[PET-MAD-S 1.6 (machine-learned potential)] CsI (space group Fm-3m), +1.5% biaxial strain in the (001) plane: lowest Γ-point phonon frequency excluding acoustic modes (imaginary reported as negative) = 55.37 cm-1
[rigid-ion Morse (force field)] Mg3ZnO4 (space group Pm-3m), -0.8% biaxial strain in the (001) plane: E(ε) − E(0) = 1.274 meV/atom, direction-averaged in-plane stress σip (positive for tension) = -2.779 GPa
[MACE-MPA-0+D3(BJ) (machine-learned potential)] ordered MoS1.75Se0.25 (space group P3m1, No. 156): isotropic shear modulus μ (Hill approximation) = 42.11 GPa, modulus of elasticity (Hill average) = 107.4 GPa, C11 = 288.3 GPa, C12 = 69.59 GPa, C13 = 18.98 GPa, C33 = 79.11 GPa
[LAK] B1 HfN, -3% uniaxial strain along [001]: lowest Γ-point phonon frequency excluding acoustic modes (imaginary reported as negative) = 473.9 cm-1
[PBE+D3(BJ)] WMo3SeTe7, sheet (remark: doubtful): work function φ = 4.44 eV
[GGA-PBEsol] CoPdNi2 (space group Pmm2), -2.4% biaxial strain in the (010) plane: computed bandgap energy = 0.00 eV
[GGA-PBE] DyFeB4 (space group Pbam): lattice constant a = 5.887 Å, unit cell dimension b = 11.39 Å, lattice parameter c = 3.376 Å
[r2SCAN+D3(BJ)] InTaS2Se2 (space group Pm): lattice constant a = 5.979 Å, unit cell dimension b = 3.627 Å, lattice parameter c = 6.703 Å, crystallographic density Dx = 5.922 g/cm³, avg. NN distance rNN = 2.515 Å, β (conventional cell) = 92.49 degrees
[PET-OMat-S (machine-learned potential)] ordered Ga0.75Al0.25N (space group Cm, No. 8), +2% biaxial strain in the (001) plane: E(ε) − E(0) = 9.890 meV/atom, direction-averaged in-plane stress σip (positive for tension) = 6.691 GPa
[GGA-PBEsol] Li12Au4SO11 (space group Amm2), +1.5% uniaxial strain along [010]: lattice constant a = 3.639 Å, unit cell dimension b = 13.16 Å, lattice parameter c = 13.07 Å, crystallographic density Dx = 5.727 g/cm³, avg. NN distance rNN = 1.947 Å, shortest center-to-vertex distance in the Au coordination polyhedron = 1.984 Å
[SevenNet-0 (machine-learned potential)] KPb2 (space group Fd-3m, No. 227): cell volume per atom = 37.0 Å³ per atom [experiment: KPb2 (P63/mmc): volume = 34.44 Å³/atom (diffraction)]
[GGA-PBEsol] FeLaNi4 (space group P-6m2, No. 187), +0.75% biaxial strain in the (0001) plane: computed bandgap energy = 0.00 eV